First-principles data

Formula & Symmetry & Case & expt. & Functional & Remark & Least direct gap by G0W0 from r2SCAN [eV] & Excess of the least direct gap over the band gap by G0W0 from r2SCAN [eV] \\
\hline
tetragonal CdBeSiS₄ & I4̄ & - & - & G0W0@r²SCAN & - & 4.56 & 0.16 \\
InGaTe2 & Pnnm & start: r²SCAN & - & G0W0@r²SCAN & - & 1.74 & 0.00 \\
cubic Lu₂CdSe₄ & Fd3̄m & start: r²SCAN & - & G0W0@r²SCAN & - & 2.02 & 0.00 \\
orthorhombic LiDyOF₂ & Cmcm & - & - & G0W0@r²SCAN & 4f levels left out & 7.94 & 0.12 \\
monoclinic BiAs₃O₆ & P2₁ & start: r²SCAN & - & G0W0@r²SCAN & - & 4.75 & 0.00 \\
tetragonal Li₂Mg₃SnP₄ & I4̄2m & start: r²SCAN & - & G0W0@r²SCAN & - & 2.67 & 0.00 \\
tetragonal Cs₂PdGeO₄ & P4₂/m & start: r²SCAN & - & G0W0@r²SCAN & - & 2.29 & 0.00 \\
tetragonal yttrium tantalate & I4₁/amd & - & YTaO4 (C2/c): band gap = 5.0 eV (transmittance) & G0W0@r²SCAN & - & 6.73 & 0.00 \\
monoclinic Li₆Be₂O₅ & C2 & - & - & G0W0@r²SCAN & - & 8.69 & 0.04 \\
tetragonal NaGaSe₂ & I4̄2d & start: r²SCAN & - & G0W0@r²SCAN & - & 3.44 & 0.00 \\
Si2ON2 & Cmc21 & start: r²SCAN & - & G0W0@r²SCAN & - & 7.63 & 0.00 \\
tetragonal BaY₂PdO₅ & P4/mbm & - & - & G0W0@r²SCAN & - & 4.26 & 0.14 \\
orthorhombic Ac₄PoTe₅ & Pmc2₁ & start: r²SCAN & - & G0W0@r²SCAN & - & 1.21 & 0.00 \\
orthorhombic ordered GaSb₀.₇₅As₀.₂₅ & Pmn2₁ & start: r²SCAN & GaSb0.75As0.25 (alloy, F-43m): band gap = 0.68 eV (polycrystal, 300 K, optical) & G0W0@r²SCAN & - & 0.76 & 0.00 \\
tetragonal BaAl₂Te₄ & P4/nbm & start: r²SCAN & - & G0W0@r²SCAN & - & 2.88 & 0.00 \\
monoclinic LiVO(P₂O₇) & P2₁/c & - & - & G0W0@r²SCAN & - & 4.24 & 0.05 \\
Y2BeO4 & Pnma & start: r²SCAN & - & G0W0@r²SCAN & - & 6.52 & 0.00 \\
orthorhombic YInSe₃ & Cmc2₁ & start: r²SCAN & - & G0W0@r²SCAN & - & 2.73 & 0.00 \\
monoclinic K₄Be₃O₅ & C2/c & - & - & G0W0@r²SCAN & - & 6.26 & 0.04 \\
orthorhombic CdS₂ & Pnnm & start: r²SCAN & - & G0W0@r²SCAN & - & 2.30 & 0.36 \\
monoclinic K₂Zn₂ZrS₅ & C2/m & start: r²SCAN & - & G0W0@r²SCAN & - & 2.14 & 0.02 \\
monoclinic CaMg₂AsP & P2/c & start: r²SCAN & - & G0W0@r²SCAN & - & 2.54 & 0.00 \\
orthorhombic KBaVO₄ & Pnma & - & - & G0W0@r²SCAN & - & 6.70 & 0.03 \\
cubic magnesium oxide & Fm3̄m & - & band gap = 7.7 eV (rock salt) & G0W0@r²SCAN & - & 8.20 & 0.00 \\